Computed values

When LaN (space group No. 44) is calculated with r2SCANh, the enthalpy of formation is -1.55 eV/atom. Experiment gives LaN (Fm-3m) a formation enthalpy of -303 kJ/mol, or -1.57 eV/atom (298 K).
We ran r²SCAN on D03 Ni3Sn and found that its enthalpy of formation is -0.08 eV/atom. When Ni3Sn (P63/mmc) is measured, the formation enthalpy is -93.8 kJ/mol.
When Ga2Ge2S7 (space group No. 44) is calculated with r2SCAN+rVV10, the enthalpy of formation is -0.57 eV/atom.
We ran PBEsol on Al2NPtZr3 (space group No. 227) and found that its enthalpy of formation is -1.27 eV/atom.
We ran r2SCAN+rVV10 on O10TaV3 (space group No. 85) and found that its enthalpy of formation is -2.65 eV/atom.
We ran HSE06+D3 on MgZnP2S6 (space group P-31c) and found that its enthalpy of formation is -0.72 eV/atom.
We ran r²SCAN on InMg2 (space group No. 189) and found that its enthalpy of formation is -0.13 eV/atom.
When AsPd5Sc (space group No. 123) is calculated with r²SCAN, the enthalpy of formation is -0.73 eV/atom.